Crystal	Symmetry	Case	lab value	Method	Remark	Result
TaLaBa2O6	C2/m	Cs_Ba defect, 1 in every 8 substituted	-	r2SCAN+rVV10	-	calculated widest band gap in the vicinity of the Fermi level 4.204 eV; calculated energy gap between occupied and unoccupied states 0.000 eV
Ag2B2S3Se	C2	As_S defect (site 2 of 2), 1 in every 12 substituted	-	DSH	-	calculated widest band gap in the vicinity of the Fermi level 1.359 eV; calculated energy gap between occupied and unoccupied states 0.934 eV; total spin magnetic moment of the cell 1 Bohr magnetons; maximum local spin moment 0.329 Bohr magnetons
fluorite calcium difluoride	-	Co_Ca defect, 1 in every 8 substituted	undoped CaF2 (Fm-3m): band gap 12.0 eV	HSE06	doubtful	calculated widest band gap in the vicinity of the Fermi level 6.145 eV
ZnSnO2	P-1	neutral V_Sn defect (4-fold site), 32-atom host supercell	-	HSE06	-	calculated widest band gap in the vicinity of the Fermi level 1.740 eV; calculated energy gap between occupied and unoccupied states 1.740 eV
orthorhombic perovskite lanthanum indium oxide	-	Ca_La defect, 1 in every 8 substituted	-	PBEsol	doubtful: the moment doesn't fit the electron count, so bands are partly filled on this k-mesh	calculated widest band gap in the vicinity of the Fermi level 2.875 eV; calculated energy gap between occupied and unoccupied states 0.000 eV
monoclinic scandium sesquioxide	-	P_O defect (site 3 of 5), 1 in every 27 substituted	undoped Sc2O3 (cubic, Ia-3): band gap 6.0 eV	r2SCAN0	doubtful	calculated widest band gap in the vicinity of the Fermi level 2.467 eV
Pb8S5Se3	Pmm2	neutral Se interstitial, 32-atom cell	-	ωB97X	-	calculated widest band gap in the vicinity of the Fermi level 4.858 eV; calculated energy gap between occupied and unoccupied states 4.858 eV
alpha-cristobalite germanium(IV) oxide	-	neutral O_i defect, 24-atom host supercell	undoped GeO2 (rutile, P42/mnm): band gap 4.68 eV (10 K, optical absorption)	GW (G₀W₀@r2SCAN)	-	calculated widest band gap in the vicinity of the Fermi level 5.526 eV; calculated energy gap between occupied and unoccupied states 5.526 eV
stillwellite-type barium borophosphate	-	F_O defect (next to 1 B and 1 P), 1 in every 15 substituted	-	HSE12	-	calculated widest band gap in the vicinity of the Fermi level 3.905 eV; calculated energy gap between occupied and unoccupied states 3.228 eV; total spin magnetic moment of the cell 1 Bohr magnetons; maximum local spin moment 0.317 Bohr magnetons
BiNiF5	C2/c	-	-	MS1	not the ground state	calculated widest band gap in the vicinity of the Fermi level 2.819 eV; calculated energy gap between occupied and unoccupied states 2.819 eV
MgH4O2At2	C2/m	S substituting for O, 1 in 8	-	HSE12	-	calculated widest band gap in the vicinity of the Fermi level 3.830 eV; calculated energy gap between occupied and unoccupied states 3.830 eV
CdMgSTe	Pmm2	-	-	HSE06	-	calculated widest band gap in the vicinity of the Fermi level 1.909 eV; calculated energy gap between occupied and unoccupied states 1.909 eV
Sr2SnO4 (distrontium stannate)	P42/ncm	As_Sn defect, 1 in every 4 substituted	undoped Sr2SnO4 (Cmce): optical gap 4.6 eV (roughly, at an unstated temperature, by optical absorption)	EV93	-	calculated widest band gap in the vicinity of the Fermi level 1.935 eV; calculated energy gap between occupied and unoccupied states 0.000 eV
ScLuS2Br2	-	I_Br defect (next to 2 Lu) in a sheet, 1 in every 12 substituted	-	N12-SX	-	calculated widest band gap in the vicinity of the Fermi level 3.358 eV; calculated energy gap between occupied and unoccupied states 3.358 eV
ordered WSe0.75Te1.25	P3m1	Sb_Te defect (site 3 of 5), 1 in every 15 substituted	-	DD-RSH-CAM	doubtful	calculated widest band gap in the vicinity of the Fermi level 0.822 eV; total spin magnetic moment of the cell 0.500 Bohr magnetons; maximum local spin moment 0.095 Bohr magnetons
K3B6O10Cl (KBOC)	R3m	Cs_K defect, 1 in every 9 substituted	-	MS-PBEl	-	calculated widest band gap in the vicinity of the Fermi level 6.281 eV; calculated energy gap between occupied and unoccupied states 6.281 eV
chalcopyrite silver aluminum ditelluride	-	Ti_Al defect, 10% Ti substitution	undoped AgAlTe2 (I-42d): band gap 2.27 eV (300 K, room-temperature measurement quoted from Tell et al.)	HSE06	-	calculated widest band gap in the vicinity of the Fermi level 1.875 eV; calculated energy gap between occupied and unoccupied states 1.875 eV; total spin magnetic moment of the cell 1 Bohr magnetons; maximum local spin moment 0.968 Bohr magnetons
HgKC2N2I	Cmcm	neutral I_Hg defect, 28-atom host supercell	-	DD-RSH-CAM	doubtful: a missing or small moment may come from starting with too little spin, or none	calculated widest band gap in the vicinity of the Fermi level 4.357 eV; total spin magnetic moment of the cell 0.000 Bohr magnetons; maximum local spin moment 0.000 Bohr magnetons
trirutile zinc tantalate	-	C_O defect (site 1 of 2), 1 in every 24 substituted	undoped ZnTa2O6 (Pbcn): band gap 4.36 eV	r2SCAN+D3(BJ)	-	calculated widest band gap in the vicinity of the Fermi level 1.014 eV; calculated energy gap between occupied and unoccupied states 1.014 eV
filled skutterudite Fe4ThP12	-	neutral Li_i defect, 34-atom host supercell	-	HSE06	-	calculated widest band gap in the vicinity of the Fermi level 0.308 eV; calculated energy gap between occupied and unoccupied states 0.000 eV
ZnHg5S6	P3m1	neutral V_S defect (site 6 of 6), 36-atom host supercell	-	PBEsol	-	calculated widest band gap in the vicinity of the Fermi level 0.341 eV; calculated energy gap between occupied and unoccupied states 0.341 eV
rock-salt GaN	Fm-3m	Ge substituting for Ga, 1 in 27	undoped GaN (P63mc): band gap 3.4 eV (bulk)	PBEsol	-	calculated widest band gap in the vicinity of the Fermi level 0.412 eV; calculated energy gap between occupied and unoccupied states 0.000 eV
NaNb3O8 (sodium triniobate)	Pmmn	-	-	r2SCAN+D3(BJ)	-	calculated widest band gap in the vicinity of the Fermi level 3.140 eV; calculated energy gap between occupied and unoccupied states 3.140 eV
SrTaNO2	I4cm	-	SrTaNO2 (perovskite, I4/mcm): optical gap 2.1 eV (powder, 298 K, diffuse reflectance onset)	r2SCAN0	-	calculated widest band gap in the vicinity of the Fermi level 3.811 eV; calculated energy gap between occupied and unoccupied states 3.811 eV
Sn3O4	P21/c	-	Sn3O4 (P21/c): band gap 2.46 eV (powder, nanostructure, UV-vis diffuse reflectance)	DSH	-	calculated widest band gap in the vicinity of the Fermi level 2.795 eV; calculated energy gap between occupied and unoccupied states 2.795 eV
Sr3SiO5 (strontium oxyorthosilicate)	P4/ncc	Se_O defect (5-fold site), 1 in every 20 substituted	-	DD-PBE0	-	calculated widest band gap in the vicinity of the Fermi level 6.053 eV; calculated energy gap between occupied and unoccupied states 6.053 eV
LiC2O2	C2/m	Si substituting for C (site 2 of 2), 1 in 20	-	r2SCAN+D4	doubtful: the cell isn't fully relaxed	calculated widest band gap in the vicinity of the Fermi level 1.905 eV; calculated energy gap between occupied and unoccupied states 1.905 eV
delafossite ScAgO2	R-3m	-	optical gap 3.8 eV (powder, diffuse reflectance)	r²SCAN	-	calculated widest band gap in the vicinity of the Fermi level 2.516 eV; calculated energy gap between occupied and unoccupied states 2.516 eV
Al3GaP2As2	R3m	neutral Cu_i defect, 32-atom host supercell	-	PBEsol+D3(BJ)	-	calculated widest band gap in the vicinity of the Fermi level 0.890 eV; calculated energy gap between occupied and unoccupied states 0.000 eV
Li2K2SSe	P4mm	neutral V_Li defect, 24-atom host supercell	-	HISS	-	calculated widest band gap in the vicinity of the Fermi level 3.555 eV; calculated energy gap between occupied and unoccupied states 0.304 eV; total spin magnetic moment of the cell 1 Bohr magnetons; maximum local spin moment 0.301 Bohr magnetons
BeRbCl3	C2/m	F_Cl defect (4-fold site), 1 in every 18 substituted	-	HSE12	-	calculated widest band gap in the vicinity of the Fermi level 7.272 eV; calculated energy gap between occupied and unoccupied states 7.272 eV
NaMnCl3	R-3	-	-	HSE06	-	calculated widest band gap in the vicinity of the Fermi level 5.299 eV; calculated energy gap between occupied and unoccupied states 5.299 eV; maximum local spin moment 4.583 Bohr magnetons